Calculated properties

Calculations on orthorhombic ZrWSi₂ [Pmc2₁] with r²SCAN yield an a-axis lattice constant of 3.782 Å, a lattice constant b of 5.028 Å, a c-axis length of 6.596 Å, a ρ of 8.770 g/cc, an avg. NN distance r_NN of 2.494 Å and a minimum atomic pair distance r_min of 2.389 Å.

Experiment gives MoO2 (P42/mnm) a = 4.847, c = 2.814 Å (diffraction). With GGA-PBE, we obtain for rutile MoO₂ an a-axis lattice constant of 4.670 Å and a c-axis length of 3.200 Å.

With r²SCAN, we obtain for In_Al in orthorhombic AlY₂Si₂ [Immm] (In doping level: 25%) an a-axis lattice constant of 4.115 Å, a lattice constant b of 5.780 Å, a c-axis length of 8.724 Å, an average distance from the impurity site to the 4 nearest atoms of 2.735 Å and a lattice volume change on a per-atom basis of 2.027 %.

With GGA-PBEsol, we obtain for a (101) film of BaZn2As2 (about 8 Å thick (on the ordered crystal's own axes)) an a-axis lattice constant of 4.081 Å, a lattice constant b of 13.94 Å, an avg. NN distance r_NN of 2.637 Å and a vertical distance between the top and bottom atoms of 6.770 Å.

With r²SCAN, we obtain for O_N (next to 4 Ga) in trigonal AlGa₅N₃P₃ [P3m1] (1 out of 12) an a-axis lattice constant of 3.524 Å, a c-axis length of 17.30 Å, an average distance from the impurity site to the 4 nearest atoms of 2.149 Å and a lattice volume change on a per-atom basis of 0.907 %.

With GGA-PBE, we obtain for orthorhombic Sn₂Si₃Ge₅ [Imm2] an a-axis lattice constant of 4.130 Å, a lattice constant b of 20.70 Å and a c-axis length of 5.826 Å.

With GGA-PBE, we obtain for a (100) thin film of RuWO₄ (thickness ≈ 10 Å, indexed as {110} in the underlying tetragonal cell) an a-axis lattice constant of 2.825 Å, a lattice constant b of 6.902 Å, an avg. NN distance r_NN of 1.928 Å and a vertical distance between the top and bottom atoms of 9.813 Å.

Experimentally, GaBO3 (R-3c) has a = 4.566, c = 14.176 Å (single crystal, 100 K, single-crystal X-ray diffraction). With GGA-PBE, we obtain for calcite-type GaBO₃ [R3̄c] an a-axis lattice constant of 4.626 Å and a c-axis length of 14.43 Å.

Calculations on trigonal AlGaP₂ [P3m1] with DFT-LDA yield an a-axis lattice constant of 3.821 Å, a c-axis length of 6.296 Å, a ρ of 3.309 g/cc, an avg. NN distance r_NN of 2.344 Å and a minimum atomic pair distance r_min of 2.344 Å.

With GGA-PBEsol, we obtain for B_C in rocksalt SiC [Fm3̄m] (1 out of 27) an a-axis lattice constant of 4.048 Å, an average distance from the impurity site to the 6 nearest atoms of 2.046 Å and a lattice volume change on a per-atom basis of 0.864 %.

With r²SCAN, we obtain for B_N (site 1 of 2) in orthorhombic Hf₄CN₃ [Cmmm] (B doping level: 8.33%) an a-axis lattice constant of 6.451 Å, a lattice constant b of 9.130 Å, a c-axis length of 3.226 Å, an average distance from the impurity site to the 6 nearest atoms of 2.279 Å and a lattice volume change on a per-atom basis of 1.260 %.

Calculations on Zn_Al in orthorhombic BiAl₂Ni₁₂Sb [Fmm2] (1 out of 4) with GGA-PBEsol yield an a-axis lattice constant of 8.297 Å, a lattice constant b of 10.42 Å, a c-axis length of 8.820 Å, an average distance from the impurity site to the 12 nearest atoms of 2.552 Å and a lattice volume change on a per-atom basis of -0.052 %.